Calculated properties

crystal  symmetry  system  functional  remark  result  expt.
perovskite O3TiY  Pnma  -  r2SCAN+D3  -  volume 11.4 Å3/atom  volume = 11.47 Å³/atom (127 K, diffraction)
m-GaTe  -  -  PBEsol, harmonic, on the crystal relaxed again in that  without LO-TO splitting  highest-frequency Γ mode without LO–TO splitting 278 cm-1  highest zone-centre phonon = 284 cm⁻¹ (Raman scattering)
CdEuGeS4  Ama2  -  BLYP  -  length of lattice vector a 10.603 angstrom; lattice constant b 10.542 angstrom; c-axis lattice parameter 6.626 angstrom  -
Ge-I  -  -  optB88-vdW  -  volume 23.8 Å3/atom  volume = 22.63 Å³/atom (298 K, diffraction)
HoRh2  Fd-3m  -  rVV10  -  volume 18.1 Å3/atom  volume = 17.06 Å³/atom (diffraction)
tetragonal BiOBr  P4/nmm  -  PBE+D3  the highest polar mode's  zone-center TO phonon frequency 451 cm-1  -
orthorhombic Ba2O4Si  -  -  B3LYP  -  computed Eg^dir 6.64 eV  -
Mg2GeSe4  Pnma  -  revPBE+D3  -  length of lattice vector a 13.251 angstrom; lattice constant b 7.704 angstrom; c-axis lattice parameter 6.297 angstrom  -
MgCu2-type Al2Ce  -  -  optB88-vdW  -  formation enthalpy -0.47 eV per atom  formation enthalpy = -150 kJ/mol (powder, 300 K, direct isoperibol calorimetry)
orthorhombic PdS2  Pbca  -  vdW-DF2  -  formation enthalpy -0.30 eV per atom  formation enthalpy = -78 kJ/mol (give or take 0.044, at 298 K)
KS8Sb5  Pc  -  LDA  -  length of lattice vector a 8.002 angstrom; lattice constant b 19.038 angstrom; c-axis lattice parameter 11.618 angstrom; β 131.08 degrees  -
GeMnP2 chalcopyrite  -  -  r2SCAN+D3  D3 may have made this false  volume 20.2 Å3/atom  -
orthorhombic FeO3Tm  -  -  r2SCAN+D4  -  formation enthalpy -2.91 eV per atom  -
wurtz-stannite Cu2S4SiZn  -  structure from r2SCAN relaxation  HISS  -  computed band gap 3.24 eV  optical gap = 3.25 eV (orthorhombic wurtz-stannite, optical band edge)
hexagonal Na3Sb  P63/mmc  -  r2SCAN-L  -  computed Eg^dir 0.89 eV  band gap = 1.1 eV (hexagonal, n-type photocathode)
spinel ZnCr2S4  Fd-3m  -  r2SCAN  with HSE06's ε∞  highest Γ phonon frequency (with NAC) 394 cm-1  -